DFT results

Crystal	Space group	Case	Functional	Remark	Work function [eV]	expt.
Al (aluminium)	No. 225	(110) facet, 8.5-Å-thick slab	r2SCAN	-	3.97	work function 4.28 eV (fcc, (110) face)
Al3NiPt	-	(11-20) thin film, ca. 8 Å thick, outermost aluminum exchanged for ruthenium	PBE	-	4.85	-
C (carbon)	-	As at a substitutional site in a sheet, substituted fraction x = 1/32	PBEsol	doubtful	4.32	-
Ba3Sr	No. 225	(110) facet, 3.4-Å-thick slab	PBE	-	2.36	-
InSb (indium(III) antimonide)	-	(100) thin film, ca. 12 Å thick, outermost antimony exchanged for nitrogen	rev-vdW-DF2	doubtful	4.61	-
C49 titanium disilicide	-	(001) facet, 8.9-Å-thick slab	PBEsol	-	4.55	TiSi2 (Fddd): work function 3.95 eV
In	I4/mmm	(110) surface, 14.6 Å film	PBE	-	3.85	In (I4/mmm): work function 4.12 eV
HfPtSe3Te	-	nanosheet	PW91	doubtful	4.42	-
NiPt3Si4	No. 11	(010) facet, 5.3-Å-thick slab	PBEsol	-	4.77	-
MnP-type NiSi	Pnma	(001) surface, 14.0 Å film	PBEsol	-	4.53	NiSi (Pnma): work function 4.82 eV
Pd4S (tetrapalladium sulfide)	No. 114	(100) facet, 5.1-Å-thick slab	LDA	-	5.39	-
NTiZr	No. 31	(100) facet, 6.4-Å-thick slab	PBE	-	3.08	-
gamma-CuTi-type AgZr	-	(001) facet, 6.5-Å-thick slab	LDA	-	4.17	-
fcc copper	-	(001) facet, 7.1-Å-thick slab	PBEsol	-	4.61	work function 4.6 eV (single crystal, (001) face)
GePt2Si	No. 26	(010) facet, 6.1-Å-thick slab	PBE	-	4.75	-
AlCu	No. 187	(11-20) facet, 4.1-Å-thick slab	vdW-DF-cx	-	4.14	-